Simulation summary

| compound | symmetry | system | functional | remark | result | lab value |
|---|---|---|---|---|---|---|
| Rb2WCl6 | Fm-3m | neutral tungsten-site vacancy, calculated in a cell of 36 atoms | DFT (LDA) | doubtful | DOS within ~0.4 eV of E_F 0.500 states/eV per atom | - |
| thenardite (Na2SO4) | Fddd | (010) surface, 4.8 Å film | DFT (LDA) | - | E_vac − E_VBM 6.71 eV | - |
| Pd8In2Se | P4/mmm | tin on the indium site, 25% Sn doping | DFT (PBE) | - | DOS within ~0.4 eV of E_F 0.348 states/eV per atom | - |
| In2Al5 | C2/m | - | RPBE | - | lowest zone-centre optic mode frequency (negative when imaginary) 17.03 cm-1 | - |
| GeSb2SeTe3 | R3m | - | rev-vdW-DF2 | - | a-axis length 4.225 Å; c-axis lattice parameter 40.41 Å; volumetric mass density 6.204 g cm⁻³; nearest-neighbor distance averaged over all atoms 2.936 Å; average spacing between neighboring layers 13.47 Å | - |
| PtPd2NiSi2 | P-4m2 | silver on the platinum site, 1 in every 4 substituted | DFT (PBEsol) | - | DOS within ~0.4 eV of E_F 0.459 states/eV per atom | - |
| SrCdSbF | P4/nmm | (100) surface, 8.9 Å film | PBE+D3(BJ) | - | E_vac − E_VBM 3.02 eV | - |
| SnBiSbS4 | - | two-dimensional crystal | HSE06@PBE | doubtful | E_vac − E_CBM 5.08 eV | - |
| ThGe2 | - | thin film exposing the (001) face, ~10 Å thick, outermost Th replaced by Sc | DFT (PBEsol) | - | nearest-neighbor distance averaged over all atoms 2.686 Å; thickness between the outermost atoms 8.111 Å; substituent–host NN distance in the slab 2.808 Å | - |
| In3GaP3As | Cm | - | PBEsol+D3 | - | computed width of the largest electronic gap close to E_F 0.490 eV; computed energy of the lowest unoccupied state relative to the highest occupied state 0.490 eV | - |
| Mg3ZnO4 | Cmmm | neutral magnesium-on-zinc antisite, biaxially strained by -1% in the (001) plane ({110} in cubic notation), cell of 32 atoms | DFT (PBEsol) | - | computed width of the largest electronic gap close to E_F 3.588 eV; computed energy of the lowest unoccupied state relative to the highest occupied state 3.588 eV | - |
| PtTe2 | P-3m1 | I substituting for Te, 1 in 18 | r2SCAN+D3(BJ) | - | DOS within ~0.4 eV of E_F 0.364 states/eV per atom | - |
| NaNO2 | Imm2 | (010) face, 13.5 Å thin film | PBEsol+D3(BJ) | - | E_vac − E_CBM 4.37 eV | - |
| Ca2PdCd | Amm2 | - | PET-OMat-S (machine-learned potential) | - | average volume per atom 27.0 Å³/atom | - |
| Ta6C2N | P312 | B substituting for C (site 1 of 2), 1 in 6 | SevenNet-0 (machine-learned potential) | - | ΔE_sub 0.30 eV | - |
| Tl4Br3Cl | Pm-3m | - | MACE-MPA-0 (machine-learned potential) | - | ΔH_f -1.03 eV/atom | - |
| SnSi5 | Imm2 | (010) face, slab thickness 17.8 Å, H-passivated | r2SCAN+rVV10 | doubtful: it includes the strain energy of another functional's geometry | surface energy referenced to the bulk and molecular H2 0.262 J/m^2 | - |
| BiSb5Se2Te7 | Cm | - | rev-vdW-DF2 | - | ΔH_f -0.17 eV/atom | - |
| chalcopyrite Ga2PAs | I-42d | (110) face, 9.8 Å thin film | DFT (r2SCAN) | doubtful: it includes the strain energy of another functional's geometry | surface energy γ 0.83 J/m^2 | - |
| Ga4AlPAs4 | Cm | (010) face, 7.9 Å thin film | DFT (LDA) | - | computed lowest direct bandgap 1.294 eV | - |
| C15 ScAl2 | Fd-3m | neutral aluminum-on-scandium antisite, Sc-rich case, periodic cell with 24 atoms | DFT (PBE) | - | energy of formation 2.49 eV | - |
| GeSi5 | Imm2 | (100) surface, 3.9 Å film, hydrogen-capped | LAK | - | E_vac − E_CBM 2.67 eV | - |
| β-Si3N4 | P63/m | - | DFT (PBE) | - | average volume per atom 10.7 Å³/atom | volume 10.39 Å³/atom (150 K, diffraction) |
| 3R-GaSe | - | two-dimensional crystal, layer number N = 1 | r2SCAN+D3(BJ) | - | E_vac − E_CBM 3.50 eV | GaSe (phase not stated): electron affinity 3.35 eV |
| Sr2MgH6 | P-3m1 | - | PBE0@PBE | - | computed width of the largest electronic gap close to E_F 4.389 eV; computed energy of the lowest unoccupied state relative to the highest occupied state 4.389 eV | - |
| Hf2ZrS6 | C2/m | sheet, 1 layer | PBE+D3(BJ) | - | E_vac − E_CBM 5.21 eV | - |
| Fe2P-type Pt2Ge | P-62m | (10-10) surface, 5.9 Å film | DFT (PBE) | - | surface energy γ 1.31 J/m^2 | - |
| Ag4AlGa3O4Se4 | R3m | - | PBE+D3(BJ) | doubtful: the cell and its end members may not have kept one structure | energy of mixing ΔE_mix (reference states: AgAlOSe and AgGaOSe, both in space group R3m) 3.092 meV per atom | - |
| CuAlTe2 | R3m | neutral copper self-interstitial, 28-site supercell, all Δμ = 0 relative to the elemental phases | SevenNet-0 (machine-learned potential) | - | energy of formation 0.72 eV | - |
| InGaAl2N4 | Pm | neutral aluminum-on-indium antisite, calculated in a cell of 32 atoms | HSE06@PBE | - | computed width of the largest electronic gap close to E_F 3.374 eV; computed energy of the lowest unoccupied state relative to the highest occupied state 3.374 eV | - |
| InAlO3 | C2/m | neutral indium-on-aluminum antisite, calculated in a cell of 30 atoms | PBE0@PBE | - | computed width of the largest electronic gap close to E_F 4.793 eV; computed energy of the lowest unoccupied state relative to the highest occupied state 4.793 eV | - |
| Y3SiF5 | P-62m | neutral yttrium-site vacancy, calculated in a cell of 27 atoms | DFT (r2SCAN) | doubtful | computed width of the largest electronic gap close to E_F 0.580 eV | - |